Calculated properties

formula  symmetry  case  experiment  functional  remark  result
B3 ZnO  -  [110] axis strained uniaxially by -0.8%  unstrained ZnO (P63mc): highest zone-centre phonon = 551.7 cm⁻¹ (single crystal, 10 K, inelastic neutron scattering)  CHGNet 0.3.0 (machine-learned potential)  without LO-TO splitting  top zone-centre optical mode 348 cm⁻¹
NaKInGaF₆  F4̄3m, cubic  -  -  r2SCAN  -  electron effective mass m* 0.70 m_e